Calculated properties

* NaBi₂ [Fd-3m]: DFT-PBE (remark: doubtful) ΔHf -0.13 eV atom⁻¹
* CoCuSi₂As₂ [R3m]: DFT-PBEsol calculated E_gap 0.00 eV
* Y2HfGeO7 [Cm], -0.8% uniaxial strain along [010]: SevenNet-0 (machine-learned potential) E_strain 0.185 meV per atom, σ_uniaxial (tensile > 0) -0.476 GPa
* MgCd₅S₆ [P31m], +3% uniaxial deformation along [0001]: DFT-r2SCAN effective mass of electrons 0.18 m_e
* LuSi₂NbO₈ [I-4m2], +3% biaxial strain in (001), no Poisson relaxation: DFT-PBEsol average distance from each atom to its closest neighbor 1.742 Å, shortest bond length from Lu to its first coordination sphere 2.238 Å, longest Lu–neighbour distance in the first coordination sphere 2.325 Å
* RbSnF₃ [Pm-3m]: SevenNet-l3i5 (machine-learned potential) V/N 21.3 Å³/atom [experimental value: RbSnF3 (P21/c): volume 20.64 Å³/atom (296 K, diffraction)]
* CuGaPCl [I2₁2₁2₁], biaxial ε∥ = -0.5%, (001) plane: DFT-PBE V/N 21.8 Å³/atom
* Cd2AsI [P-6m2]: MACE-MPA-0 (machine-learned potential) ΔHf -0.21 eV atom⁻¹
* lithium hexafluoromanganate(IV) [P-31m]: DFT-PBEsol ΔHf -2.67 eV atom⁻¹
* PbMn₅SeTe₅ [P3m1], with the lattice vectors of PbMg₅SeTe₅: DFT-PBE largest local spin magnetic moment μ_spin 4.376 μB
* WReSSe3 [P3m1], at 4 GPa: PBE+D3(BJ) volumetric change -6.519 %
* ordered Sc₀.₇₅In₀.₂₅N [Cmmm], -2% uniaxial deformation along [001]: HSEsol calculated smallest direct gap 1.733 eV
* GeSc₂SeTe₃ [Imm2], -0.75% uniaxial deformation along [001]: MACE-MPA-0 (machine-learned potential) E_strain 0.226 meV per atom, σ_uniaxial (tensile > 0) -0.342 GPa
* SbBiO₄ [Cmcm], with the lattice vectors of ReBiO₄: DFT (LDA) average distance from each atom to its closest neighbor 2.007 Å, average Sb-site bond length (6 nearest neighbors) 1.950 Å
* ordered Al₁.₅Ga₁.₅N₂As [P3m1], +2.4% biaxial strain in (0001), no Poisson relaxation: DFT-PBEsol electronic DOS in a window of about ±0.4 eV centered on the Fermi energy 0.120 states/eV per atom, E_strain 12.43 meV per atom, avg. in-plane stress (+ = tension) 5.929 GPa
* half-Heusler ScPtSb [F-43m]: DFT-PBE V/N 21.7 Å³/atom
* Ga₂AlP₃ [P3m1]: GFN1-xTB (tight binding) V/N 22.1 Å³/atom
* LiO4Cl, sheet: DFT-PBEsol mean 2D Young's modulus 23.64 N/m
* SiGe [Pmma]: DFT-PBE V/N 21.9 Å³/atom
* ordered W₀.₅Mo₀.₅O₃ [Pm], shear strain of +0.75% between the [100] and [010] directions: HSE06@PBE calculated smallest direct gap 3.904 eV
* La₃Al₃N₂O₆ [Cm], -1.2% uniaxial deformation along [001]: revPBE calculated E_gap 2.63 eV
* MoSSe [P3m1], -1.5% biaxial strain in the (0001) plane: PBE+D3(BJ) E_strain 7.129 meV per atom, avg. in-plane stress (+ = tension) -3.985 GPa
* trizirconium tetranitride [I-43d]: DFT-PBEsol V/N 15.6 Å³/atom
* Ta₂Ga₃ [P4/m]: DFT-PBEsol electronic DOS in a window of about ±0.2 eV centered on the Fermi energy 0.480 states/eV per atom